Simulation summary

| Compound | Symmetry | measured | Functional | V/N [A^3/atom] |
|---|---|---|---|---|
| LuNiSi | #62 | - | DFT-r2SCAN | 15.9 |
| AgPdZn2 | #225 | - | DFT-r2SCAN | 14.7 |
| ferroelectric H2KO4P | - | volume = 11.85 Å³/atom (diffraction) | DFT-r2SCAN | 12.1 |
| AgCdInS3 | #160 | - | DFT-r2SCAN | 23.0 |
| BLaNi4 | #191 | volume = 13.90 Å³/atom (diffraction) | DFT-r2SCAN | 12.9 |
| BiF8Tl | #1 | - | r2SCAN+rVV10 | 17.1 |
| Sn5Ti6 | #194 | volume = 19.04 Å³/atom (diffraction) | DFT (LDA) | 18.2 |
| N3Ta2 | #115 | - | DFT-r2SCAN | 10.2 |
| Ag8Ge3Pt17 | #155 | - | r2SCAN+rVV10 | 15.6 |
| gamma-Ge3N4 | Fd-3m | - | r2SCAN+rVV10 | 9.8 |
| Co2IPr2Si2 | #15 | - | DFT-r2SCAN | 22.7 |
| LiSbSnTh | #129 | - | r2SCAN+rVV10 | 25.5 |
| Ag2Cl4Pd | #64 | volume = 23.43 Å³/atom (diffraction) | r2SCAN+rVV10 | 22.8 |
| Li2SrO2 | P-3m1 | - | DFT-r2SCAN | 11.9 |
| AlI4In | #82 | - | r2SCAN+rVV10 | 41.0 |
| nickelphosphide (FeNi2P) | - | - | DFT-r2SCAN | 11.0 |
| Au2Ba | #191 | volume = 27.44 Å³/atom (diffraction) | r2SCAN+rVV10 | 27.6 |
| LaCI | C2/m | - | r2SCAN+rVV10 | 28.3 |
| HgTe | #154 | HgTe (F-43m): volume = 34.01 Å³/atom (diffraction) | r2SCAN+D4 | 31.5 |
| B4Rh3Ru2Y2 | #69 | - | DFT-r2SCAN | 13.6 |
| Y10Mg11In12O44 | P-1 | - | DFT-r2SCAN | 13.4 |
| LaLuTe3 | #70 | - | r2SCAN+rVV10 | 36.0 |
| B2 TiZn | Pm-3m | - | r2SCAN+rVV10 | 15.1 |
| BaScSn | #139 | - | r2SCAN+rVV10 | 33.9 |